Calculated properties

Compound	Symmetry	System	Theory	Remark	Result	lab value
HfW<sub>2</sub>C<sub>2</sub>	R-3m, no. 166	-	PBEsol	-	lattice constant a 3.074 Å; lattice constant c 22.27 Å; density 15.58 g/cm³; mean distance to the nearest neighbour 2.151 Å	-
In<sub>3</sub>AsS<sub>3</sub>	Cm, no. 8	-	SCAN0	-	calculated smallest direct gap 2.108 eV	-
Pb<sub>4</sub>SnSe<sub>3</sub>Te<sub>2</sub>	R3m, no. 160	+1.5% (11-20) biaxial strain	PBEsol	doubtful: the gap is so narrow that the bands may be crossed or inverted	calculated smallest direct gap 0.214 eV	-
C<sub>9</sub>Si<sub>7</sub>	P3m1, no. 156	-	OFR2	-	density of states within about 0.4 eV of the Fermi level 0.168 states/eV per atom	-
SrYAuS<sub>3</sub>	P2<sub>1</sub>/m, no. 11	-	PBEsol	-	elastic Debye temperature 262.9 K	-
Bi<sub>3</sub>AsTe<sub>6</sub>	R3m, no. 160	-	LDA	doubtful: the gap is so narrow that the bands may be inverted	hole mass (harmonic mean over directions) 0.121 m_e	-
EuCuSF	P4/nmm, no. 129	-	Hartree-Fock	-	largest spin moment on one atom 6.806 μB	-
SiH4	I-43m	-2.4% biaxial strain in the (111) plane, other dimensions held	r²SCAN+rVV10	-	calculated band gap 7.03 eV	-
Bi<sub>2</sub>Si<sub>3</sub>O<sub>9</sub>	P6<sub>3</sub>/m, no. 176	-	TASK	-	calculated smallest direct gap 5.516 eV	-
CClAs	I4mm	at 1.5 GPa	MS0	-	calculated band gap 2.77 eV	-
ordered Mg<sub>0.375</sub>Hg<sub>0.125</sub>Zn<sub>0.5</sub>Se	P3m1, no. 156	-2% (0001) biaxial strain	PBEsol	-	energy relative to the unstrained cell 6.365 meV/atom; mean in-plane stress, positive in tension -2.043 GPa	-
Ti<sub>2</sub>CoPtSi<sub>2</sub>	R3m, no. 160	-	MN15-L	-	density of states within about 0.2 eV of the Fermi level 0.555 states/eV per atom	-
Pb<sub>5</sub>SnS<sub>5</sub>Te	P3m1, no. 156	-1.5% (0001) biaxial strain	HSE03	doubtful: the gap is so narrow that the bands may be crossed or inverted	calculated band gap 0.13 eV	-
RbIrBiO<sub>6</sub>	P312, no. 149	-	PBEsol	doubtful	energy of formation -0.98 eV/atom	-
CoRh2Se2O2	Imma	-	PET-OMAD-S (machine-learned potential)	-	volume 13.4 Å³/atom	-
In<sub>5</sub>AlP<sub>6</sub>	Pm, no. 6	+2.25% biaxial strain in (010), no Poisson relaxation	HSE06	-	calculated band gap 1.37 eV	-
EuSrTi<sub>2</sub>O<sub>6</sub>	I-42m, no. 121	P = 4 GPa	PBEsol+SOC	-	net moment 0.67 μB/atom	-
Na<sub>2</sub>MnSnS<sub>4</sub>	I-4, no. 82	-	DD-PBE0	-	largest spin moment on one atom 4.333 μB; median energy of the optical transitions 7.039 eV	-
TaPb<sub>2</sub>	Fddd, no. 70	under uniaxial strain of +1% in the [010] direction	OFR2	-	density of states within about 0.4 eV of the Fermi level 0.550 states/eV per atom	-
LiHfPd<sub>2</sub>	Fm-3m, no. 225	keeping the MgHfPd<sub>2</sub> lattice	HSE06	-	calculated band gap 0.00 eV	-
ordered Hf<sub>0.75</sub>Zr<sub>0.25</sub>O<sub>2</sub>	P-4m2, no. 115	-	MACE-MPA-0 (machine-learned potential)	-	volume 11.4 Å³/atom	-
tetragonal β-Bi<sub>2</sub>O<sub>3</sub>	-	+1% (001) biaxial strain	r²SCAN	-	volume 17.6 Å³/atom	unstrained Bi2O3 (P-421c): volume 16.88 Å³/atom (diffraction)
ZrTiSe4	P2/m	-	HSE06+D3(BJ)	doubtful: the gap is so narrow that the bands may be crossed or inverted	calculated smallest direct gap 0.372 eV	-
ordered Hg<sub>0.25</sub>Mg<sub>0.75</sub>S	R3m, no. 160	-	r²SCAN	-	bulk modulus 60 GPa	-